Simulation summary

| crystal | symmetry | case | theory | remark | result | experiment |
|---|---|---|---|---|---|---|
| FeCo$_{6}$ | #166 | - | DFT-PBEsol | - | net spin moment 1.71 μB/atom | - |
| Zn5Hg2SeTe6 | Imm2 | - | PET-MAD-S 1.6+D3(BJ) (machine-learned potential) | - | ΔE$_{f}$ -0.48 eV per atom | - |
| MoS2 | - | sheet | HSE06@PBE | - | computed energy gap 2.32 eV | - |
| ordered Ga$_{0.2}$Al$_{0.8}$As | #160 | - | DFT (LDA) | - | m$_{h}$* (harmonic average over directions) 0.189 m₀ | - |
| Mg$_{4}$As$_{2}$O$_{9}$ | #165 | - | HSE06+D3(BJ) | - | computed lowest direct bandgap 4.936 eV | - |
| LiFe$_{2}$ZnAs$_{2}$ | #99 | [001] axis strained by +2%, remaining dimensions unchanged | MACE-MPA-0 (machine-learned potential) | without LO-TO splitting | highest phonon wavenumber at q = 0 (without LO–TO splitting) 357 cm-1 | - |
| KNbO$_{2}$S | #99 | +4.5% (001) biaxial strain | DFT-PBE | - | strain along the (001) plane normal -6.513 % | - |
| MgAg$_{2}$In | #225 | [111] axis strained by -4.5%, remaining dimensions unchanged | PBE+D3 | - | computed energy gap 0.00 eV | - |
| TiNbRu$_{4}$Al$_{2}$ | #166 | +0.5% (0001) biaxial strain | DFT-r2SCAN | - | cell parameter a 4.338 Å; lattice constant c 21.05 Å; volumetric mass density 8.699 g/cc; mean NN distance 2.613 Å; shortest bond length from Nb to its first coordination sphere 2.635 Å; longest Nb bond length in the first coordination shell 2.655 Å | - |
| BiSbO$_{4}$ | #65 | -1.6% (001) biaxial strain | MACE-MPA-0 (machine-learned potential) | - | cell volume per atom 14.5 A^3/atom | unstrained BiSbO4 (C2/c): volume 12.86 Å³/atom (293 K, diffraction) |
| Pb$_{2}$SnTiO$_{6}$ | #160 | - | DFT-HSE06 | doubtful: the step to a band edge, which was taken from another method's bands, may not hold here | computed lowest direct bandgap 4.321 eV | - |
| Ni3GeSi | Cmcm | +1.5% shear strain between [001] and [100] | DFT-PBEsol | - | mean NN distance 2.316 Å; shortest bond length from Ni to its first coordination sphere 2.295 Å; longest Ni bond length in the first coordination shell 2.631 Å | - |
| ordered Mg$_{0.4}$Hg$_{0.6}$Se | #44 | - | DFT-PBEsol | - | volumetric mass density 6.242 g/cc; mean NN distance 2.599 Å; cell parameter a 4.319 Å; unit-cell parameter b 21.49 Å; lattice constant c 5.992 Å; average nearest-neighbor distance at the 4-coordinate Se site 2.625 Å | - |
| ZrSi$_{3}$O$_{8}$ | #71 | - | DFT-PBEsol | - | effective mass of electrons 0.89 m₀ | - |
| galena (PbS) | Fm-3m | - | GW (G₀W₀@PBE) | - | computed energy gap 0.82 eV | band gap 0.41 eV (cubic, 298 K) |
| CuTaO$_{3}$ | #167 | - | MACE-MPA-0+D3(BJ) (machine-learned potential) | - | cell volume per atom 11.2 A^3/atom | - |